We ran r²SCAN+rVV10 on orthorhombic GeSb2O7 (space group #62) and found that its density is 6.05 g/cm³, its energy above competing phases is 48 meV/atom and its cohesive energy is 4.53 eV/atom. When orthorhombic Pd5V (space group #65) is calculated with DFT-PBEsol, the energy of formation is -0.22 eV/atom. When cubic manganese(IV) oxide (space group #227) is calculated with DFT-HSE06, the net moment is 0.00 μB/atom. When a (001)-oriented tetragonal Cu2AgSbS4 surface (space group #121) is calculated with DFT-r2SCAN, the ionization energy is 5.25 eV. We ran r²SCAN+rVV10 on monoclinic IrInFeS5 (space group #12) and found that its largest atomic moment is 3.37 μB, its magnetisation is 0.00 T, its size of the spin polarisation at Fermi level is 0.00 % and its lead of parallel spins over the best other order is -279 meV per magnetic atom. We ran DFT-HSE06 on monoclinic Rb4Ge3SiTe6 (space group #4) and found that its calculated band gap is 2.06 eV. When orthorhombic In2Ca2SrN4 (space group #65) is calculated with DFT-r2SCAN, the volume is 17.3 Å³/atom. When triclinic ReFeF7 (space group #2) is calculated with HSE06+D3, the volume is 13.8 Å³/atom. When a (201)-oriented monoclinic TaRuNa2O6 surface (space group #14) is calculated with DFT-r2SCAN, the surface energy is 1.08 J/m2. We ran DFT-r2SCAN on monoclinic Zr2SrO5 (space group #14) and found that its density is 6.15 g/cm³, its energy above competing phases is 77 meV/atom and its cohesive energy is 7.00 eV/atom. When rhombohedral copper monoxide (space group #167) is calculated with r²SCAN+U, the net moment is 0.00 μB/atom. When a (20-21)-oriented hexagonal Ta2ZrN2 surface (space group #194) is calculated with DFT-PBEsol, the surface energy is 2.60 J/m2. When tetragonal Li4OCl2 (space group #139) is calculated with G0W0 from r²SCAN, the calculated excess of the least direct gap over the band gap by G0W0, before the exciton is 0.45 eV. We ran r²SCAN+U+rVV10 on monoclinic Fe8O15H6 (space group #12) and found that its energy of formation is -1.50 eV/atom. We ran DFT-r2SCAN on a (0001)-oriented rhombohedral Co7H surface (space group #166) and found that its work function is 4.97 eV. We ran DFT-r2SCAN on rhombohedral Zr7B3 (space group #166) and found that its net moment is 0.00 μB/atom. We ran DFT-r2SCAN on triclinic NbTa2O8 (space group #2) and found that its density is 7.20 g/cm³, its energy above competing phases is 97 meV/atom and its cohesive energy is 6.89 eV/atom. As measured, CsAu (Pm-3m) has a volume of 38.71 Å³/atom (diffraction). We ran DFT-r2SCAN on cubic caesium auride (space group #225) and found that its volume is 48.0 Å³/atom. When K2ZnSn (space group Cmcm) is calculated with DFT-r2SCAN, the density is 3.07 g/cm³, the energy above competing phases is -24 meV/atom and the cohesive energy is 1.85 eV/atom. When a (110)-oriented quadruple perovskite Fe4Cu3SmO12 surface is calculated with r²SCAN+U (remark: may be polar), the surface energy is 1.36 J/m2. We ran r²SCAN+U on tetragonal Ni3CuO4 (space group #139) and found that its density is 6.87 g/cm³, its energy above competing phases is 66 meV/atom and its states at Fermi level is 0.30 per eV per atom. When monoclinic TaZn2Y2N5 (space group #8) is calculated with DFT-r2SCAN, the volume is 13.3 Å³/atom. We ran r²SCAN+rVV10 on orthorhombic BaK2Te2 (space group #36) and found that its density is 3.98 g/cm³, its energy above competing phases is 38 meV/atom and its cohesive energy is 3.35 eV/atom. When monoclinic CoCuAsO5 (space group #14) is calculated with r²SCAN+U+rVV10, the volume is 9.2 Å³/atom. When orthorhombic CrVO4 (space group Cmcm) is calculated with r²SCAN+U, the calculated least direct gap is 2.68 eV. When triclinic TaTi4 (space group #2) is calculated with DFT-r2SCAN, the volume is 17.7 Å³/atom. We ran DFT-r2SCAN on the (102) surface of BaMgSbBr (space group P4/nmm) and found that its ionization energy is 4.28 eV. When a (001)-oriented orthorhombic WThN3 surface (space group #62) is calculated with DFT-r2SCAN, the surface energy is 1.58 J/m2. We ran DFT-r2SCAN on hexagonal Nb2OsK3O9 (space group #194) and found that its bulk modulus is 138 GPa. We ran DFT-r2SCAN on tetragonal CrVTiC (space group #129) and found that its bulk modulus is 177 GPa. When VWN3 (space group P21212) is calculated with DFT-r2SCAN, the volume is 10.4 Å³/atom. We ran DFT-r2SCAN on tetragonal SnV2Sc2Ge (space group #107) and found that its density is 5.47 g/cm³, its energy above competing phases is 58 meV/atom, its cohesive energy is 4.65 eV/atom and its states at Fermi level is 0.39 per eV per atom.